[DFT-PBE] Li2TaNbO6 [C2], -4.5% biaxial strain in the (001) plane: cell length a = 4.872 Å, unit cell dimension b = 9.285 Å, cell length c = 5.154 Å, crystal density = 5.627 g/cm3, average nearest-neighbor distance ⟨d_NN⟩ = 1.982 Å, shortest center-to-vertex distance in the Nb coordination polyhedron = 1.951 Å
[DFT-PBEsol] ordered Si1.5Ge0.5C [P3m1, #156], at 15 GPa: cell length a = 2.960 Å, cell length c = 18.75 Å, crystal density = 4.222 g/cm3, average nearest-neighbor distance ⟨d_NN⟩ = 1.982 Å, shortest center-to-vertex distance in the Ge coordination polyhedron = 2.376 Å, distance from Ge to its farthest first-shell neighbor = 2.960 Å
[DFT-PBE] Ru7Nb5TaTi [Amm2, #38], -2% uniaxial deformation along [100]: cell length a = 3.018 Å, unit cell dimension b = 4.489 Å, cell length c = 32.50 Å, crystal density = 10.57 g/cm3, average nearest-neighbor distance ⟨d_NN⟩ = 2.655 Å, shortest center-to-vertex distance in the Ru coordination polyhedron = 2.556 Å
[DFT-r2SCAN] ThSi2 [I4_1/amd, #141]: cell length a = 4.141 Å, cell length c = 14.37 Å, crystal density = 7.768 g/cm3, average nearest-neighbor distance ⟨d_NN⟩ = 2.647 Å, shortest interatomic distance involving Th = 3.164 Å [observed: a = 4.135, c = 14.375 Å (α, ThSi2 type), density = 7.9 g/cm³ (tetragonal, 298 K)]
[DFT-PBE] orthorhombic tridymite (SiO2) [C222_1, #20]: cell length a = 5.046 Å, unit cell dimension b = 8.925 Å, cell length c = 8.380 Å, crystal density = 2.115 g/cm3, average nearest-neighbor distance ⟨d_NN⟩ = 1.620 Å [observed: a = 5.034, b = 8.755, c = 8.212 Å (diffraction, on the paper's own axes), density = 2.26 g/cm³ (α-tridymite, natural mineral)]
[DFT-PBE] MnK2PI [Ima2, #46], spin-restricted: cell length a = 6.060 Å, unit cell dimension b = 7.180 Å, cell length c = 13.96 Å, crystal density = 3.183 g/cm3, average nearest-neighbor distance ⟨d_NN⟩ = 2.727 Å
[DFT-PBEsol] w-AlN, +0.5% uniaxial deformation along [1-100]: cell length a = 3.124 Å, cell length c = 4.978 Å, crystal density = 3.245 g/cm3, average nearest-neighbor distance ⟨d_NN⟩ = 1.893 Å, shortest center-to-vertex distance in the Al coordination polyhedron = 1.893 Å, distance from Al to its farthest first-shell neighbor = 1.904 Å [observed: unstrained AlN (P63mc): a = 3.111, c = 4.98 Å; unstrained AlN (wurtzite, P63mc): density = 3.3 g/cm³ (298 K)]
[DFT-PBEsol] ordered Ge0.5Si0.5O2 [P2_1, #4], -0.8% uniaxial deformation along [001]: cell length a = 4.996 Å, unit cell dimension b = 5.039 Å, cell length c = 6.976 Å, crystal density = 3.115 g/cm3, shortest center-to-vertex distance in the Si coordination polyhedron = 1.619 Å, distance from Si to its farthest first-shell neighbor = 1.632 Å
[DFT-PBEsol] ZnCs3Cl5 [I4/mcm, #140]: cell length a = 9.131 Å, cell length c = 14.35 Å, crystal density = 3.562 g/cm3, average nearest-neighbor distance ⟨d_NN⟩ = 2.783 Å [observed: a = 9.242, c = 14.493 Å (292 K, diffraction)]
[DFT-PBE] BaPSe3 [P2_1/c, #14], +1.6% uniaxial deformation along [001]: cell length a = 7.139 Å, unit cell dimension b = 8.060 Å, cell length c = 12.68 Å, crystal density = 4.450 g/cm3, average nearest-neighbor distance ⟨d_NN⟩ = 2.443 Å, shortest center-to-vertex distance in the P coordination polyhedron = 2.204 Å [observed: BaPSe3 (P21/c): a = 7.046 Å (single crystal, single-crystal X-ray diffraction, on the paper's own axes)]
[DFT (LDA)] sinoite (Si2N2O), +2.4% uniaxial deformation along [100]: cell length a = 9.100 Å, unit cell dimension b = 5.451 Å, cell length c = 4.829 Å, crystal density = 2.778 g/cm3, average nearest-neighbor distance ⟨d_NN⟩ = 1.670 Å, shortest center-to-vertex distance in the Si coordination polyhedron = 1.637 Å [observed: Si2N2O (Cmc21): a = 8.891, b = 5.478, c = 4.83 Å (diffraction, on the paper's own axes); unstrained Si2N2O (sinoite, Cmc21): density = 2.84 g/cm³]
[DFT-PBEsol] wurtzite InN [P6_3mc, #186], (0001) biaxial strain, ε = +1.5%: cell length a = 3.584 Å, cell length c = 5.634 Å, crystal density = 6.827 g/cm3, average nearest-neighbor distance ⟨d_NN⟩ = 2.168 Å, shortest center-to-vertex distance in the N coordination polyhedron = 2.168 Å, distance from N to its farthest first-shell neighbor = 2.169 Å [observed: unstrained InN (P63mc): a = 3.54, c = 5.7 Å; unstrained InN (wurtzite, P63mc): density = 6.88 g/cm³ (300 K)]
[PBE+D3(BJ)] HfTiSn3S5Se5 [P3m1], -0.75% biaxial strain in the (0001) plane: cell length a = 3.655 Å, cell length c = 29.52 Å, crystal density = 5.531 g/cm3, average nearest-neighbor distance ⟨d_NN⟩ = 2.594 Å, shortest center-to-vertex distance in the Se coordination polyhedron = 2.669 Å, distance from Se to its farthest first-shell neighbor = 2.683 Å
[DFT-PBE] tau-boride Ni21Nb2B6: cell length a = 10.52 Å
[DFT-PBE] ordered Mg0.5Zn0.5O [P3m1, #156], (0001) biaxial strain, ε = +2.4%: cell length a = 3.379 Å, cell length c = 5.064 Å, crystal density = 4.035 g/cm3, average nearest-neighbor distance ⟨d_NN⟩ = 2.014 Å, shortest center-to-vertex distance in the Mg coordination polyhedron = 2.009 Å, distance from Mg to its farthest first-shell neighbor = 2.016 Å
[DFT-PBEsol] stannite CdCu2SiTe4: cell length a = 6.084 Å, cell length c = 11.77 Å, crystal density = 5.932 g/cm3, average nearest-neighbor distance ⟨d_NN⟩ = 2.577 Å, shortest center-to-vertex distance in the Cd coordination polyhedron = 2.807 Å, distance from Cd to its farthest first-shell neighbor = 2.807 Å [observed: a = 6.11 Å (tetragonal), density = 5.8811 g/cm³ (tetragonal, calculated from X-ray cell)]
[DFT-PBEsol] V3HfO8 [Pmmm, #47], (001) biaxial strain, ε = +4.5%: cell length a = 3.091 Å, unit cell dimension b = 6.824 Å, cell length c = 6.428 Å, crystal density = 5.625 g/cm3, average nearest-neighbor distance ⟨d_NN⟩ = 1.981 Å, shortest center-to-vertex distance in the V coordination polyhedron = 1.930 Å
[DFT-PBEsol] Ti2BiLiO6 [R3, #146], (0001) biaxial strain, ε = +3%: cell length a = 5.525 Å, cell length c = 13.40 Å, crystal density = 5.733 g/cm3, average nearest-neighbor distance ⟨d_NN⟩ = 1.943 Å, shortest center-to-vertex distance in the O coordination polyhedron = 1.861 Å, distance from O to its farthest first-shell neighbor = 2.523 Å
[DFT-PBEsol] ZrTi3Si8 [Cm]: cell length a = 7.120 Å, unit cell dimension b = 7.165 Å, cell length c = 7.080 Å, crystal density = 4.365 g/cm3, average nearest-neighbor distance ⟨d_NN⟩ = 2.497 Å, lattice angle β of the conventional cell = 104.6 °
[DFT-PBE] NiCoRuSi6 [P3m1, #156], +2% uniaxial deformation along [11-20]: cell length a = 3.852 Å, cell length c = 9.569 Å, crystal density = 5.155 g/cm3, average nearest-neighbor distance ⟨d_NN⟩ = 2.336 Å, shortest center-to-vertex distance in the Ru coordination polyhedron = 2.401 Å, distance from Ru to its farthest first-shell neighbor = 2.507 Å
[DFT-r2SCAN] TiTaNbRu3 [Amm2], -1.2% biaxial strain in the (010) plane: cell length a = 3.026 Å, unit cell dimension b = 4.475 Å, cell length c = 13.42 Å, crystal density = 11.42 g/cm3, average nearest-neighbor distance ⟨d_NN⟩ = 2.646 Å, shortest center-to-vertex distance in the Ti coordination polyhedron = 2.587 Å
[DFT-PBE] ordered Sn0.125Ge0.875 [Pmm2, #25]: cell length a = 4.147 Å, unit cell dimension b = 13.64 Å, cell length c = 7.184 Å, crystal density = 5.126 g/cm3, average nearest-neighbor distance ⟨d_NN⟩ = 2.518 Å
[DFT-PBEsol] PdMgTe4 [P2_1/c, #14], (010) biaxial strain, ε = -1%: cell length a = 6.651 Å, unit cell dimension b = 6.896 Å, cell length c = 6.831 Å, crystal density = 6.797 g/cm3, average nearest-neighbor distance ⟨d_NN⟩ = 2.728 Å, shortest center-to-vertex distance in the Te coordination polyhedron = 2.656 Å
[DFT-PBEsol] Ge2SiN4 [Cc], +2.4% biaxial strain in the (001) plane: cell length a = 6.890 Å, unit cell dimension b = 9.675 Å, cell length c = 5.777 Å, crystal density = 4.920 g/cm3, average nearest-neighbor distance ⟨d_NN⟩ = 1.794 Å, shortest center-to-vertex distance in the Ge coordination polyhedron = 1.827 Å